r2SCAN meta-GGA run on GaLiO2 in Fd-3m finished: calculated VBM–CBM gap = 4.73 eV [expt.: GaLiO2 (orthorhombic, Pna21): band gap 5.6 eV]
HSE06 hybrid DFT run on delafossite RhAgO2 finished: calculated VBM–CBM gap = 2.11 eV [expt.: optical gap 1.7 eV (the onset of absorption, at an unstated temperature, by diffuse reflectance, on a powder in KBr)]
HSE06 hybrid DFT run on ReNaN2 in P63/mmc finished: calculated VBM–CBM gap = 0.70 eV
DD-r²SCANH with spin-orbit coupling run on SrBaLi2Sb2 in Pmn21 finished: calculated VBM–CBM gap = 1.23 eV
HSE06 hybrid DFT run on Al2ZnS4 in Fd-3m finished: calculated VBM–CBM gap = 3.43 eV [expt.: band gap 3.42 eV (spinel)]
r2SCAN meta-GGA run on monoclinic ScOF finished: calculated VBM–CBM gap = 5.04 eV
r2SCAN meta-GGA run on Sm2Bi4O9 in P2 (remark: 4f levels left out) finished: calculated VBM–CBM gap = 1.38 eV
HSE06+D3 run on HgCl2 in Pnma finished: calculated VBM–CBM gap = 4.26 eV [expt.: band gap 4.4 eV]
HSE06 hybrid DFT run on InAsO4 in I41/a finished: calculated VBM–CBM gap = 3.50 eV
GW (G₀W₀@r²SCAN) run on chrysoberyl (Al2BeO4), start: r²SCAN finished: calculated VBM–CBM gap = 9.98 eV [expt.: band gap 9.0 eV (single crystal, 300 K, estimate from VUV reflection and luminescence excitation spectra)]
HSE06 hybrid DFT run on Mo2V2O11 in P-1 finished: calculated VBM–CBM gap = 2.66 eV
HSE06 hybrid DFT run on ZrBr4 in Pca21 finished: calculated VBM–CBM gap = 3.86 eV
HSE06 hybrid DFT run on rock-salt AgF finished: calculated VBM–CBM gap = 1.36 eV [expt.: band gap 2.8 eV]
HSE06 hybrid DFT run on AlCsSiO4 in F-43m finished: calculated VBM–CBM gap = 6.54 eV
GW (G₀W₀@r²SCAN) run on NaAs2F7 in C2 finished: calculated VBM–CBM gap = 8.76 eV
r2SCAN meta-GGA run on TaAgO3 in R-3c finished: calculated VBM–CBM gap = 2.33 eV
GW (G₀W₀@r²SCAN) run on BeCdSiSe4 in I-4 finished: calculated VBM–CBM gap = 3.06 eV
GGA-PBE run on Th3P4-type Pa3As4 finished: calculated VBM–CBM gap = 0.00 eV
r2SCAN meta-GGA run on Ag2PdHf2 in I4/mmm finished: calculated VBM–CBM gap = 0.00 eV
r2SCAN meta-GGA run on Hf2CS MAX phase finished: calculated VBM–CBM gap = 0.00 eV
HSE06 hybrid DFT run on MgBaSbF in P4/nmm finished: calculated VBM–CBM gap = 1.75 eV
r2SCAN meta-GGA run on Ni2Th3B2C3 in I4/mmm finished: calculated VBM–CBM gap = 0.00 eV
an optimally tuned hybrid with spin-orbit coupling run on smithsonite (ZnCO3) in R-3c finished: calculated VBM–CBM gap = 7.35 eV
HSE06 hybrid DFT run on Pb2I3Br in R3m finished: calculated VBM–CBM gap = 3.11 eV
r²SCAN+rVV10 run on rock-salt BiSc in Fm-3m finished: calculated VBM–CBM gap = 0.00 eV
DD-r²SCANH with spin-orbit coupling run on LuLiO2 in I41/amd finished: calculated VBM–CBM gap = 7.18 eV
r2SCAN meta-GGA run on HeTi8Mo4Al4 in I4/mmm, no spin finished: calculated VBM–CBM gap = 0.00 eV
r2SCAN meta-GGA run on VNi2Pt7 in Pm finished: calculated VBM–CBM gap = 0.00 eV
r2SCAN meta-GGA run on PmLiF4 in I41/a (remark: 4f levels left out) finished: calculated VBM–CBM gap = 8.68 eV
GGA-PBE run on Ga2BeCo3 in P-3m1 finished: calculated VBM–CBM gap = 0.00 eV
r2SCAN meta-GGA run on c-In2O3 finished: calculated VBM–CBM gap = 1.66 eV [expt.: band gap 2.9 eV (cubic bixbyite, indirect)]
DD-r²SCANH with spin-orbit coupling run on ceria (CeO2) in Fm-3m finished: calculated VBM–CBM gap = 3.48 eV [expt.: band gap 3.2 eV (approximate value)]